Computed values

We ran HSE06 on tetragonal AlNi$_2$Pd (P4/mmm) (at 5 GPa) and found that its mean atomic volume is 12.3 Å3/atom. We ran AM05 on orthorhombic GaAuZr$_2$ (Pmmm) and found that its mean atomic volume is 18.5 Å3/atom. When orthorhombic GaSc$_3$N$_4$ (Cmmm) is calculated with PET-OMAD-S (machine-learned potential), the mean atomic volume is 10.7 Å3/atom. When Ga2Se2Te (I41md) (-3% uniaxial strain along [001]) is calculated with PBEsol, the mean atomic volume is 27.6 Å3/atom. Measurements on unstrained Ga2Se2Te (I41md) find a volume of 28.26 Å³/atom (diffraction). When trigonal Mo$_3$TiC$_2$P$_2$ (P3m1) is calculated with HSE06, the mean atomic volume is 12.3 Å3/atom. We ran MACE-MPA-0 (machine-learned potential) on monoclinic SnIn$_2$GeSe$_4$ (P2/m) and found that its mean atomic volume is 25.7 Å3/atom. When trigonal Hg$_2$STe (P3m1) is calculated with Stillinger-Weber (force field), the mean atomic volume is 29.0 Å3/atom. When cubic In$_4$CdMgO$_8$ (F-43m) is calculated with PET-MAD-S 1.6 (machine-learned potential), the mean atomic volume is 13.3 Å3/atom.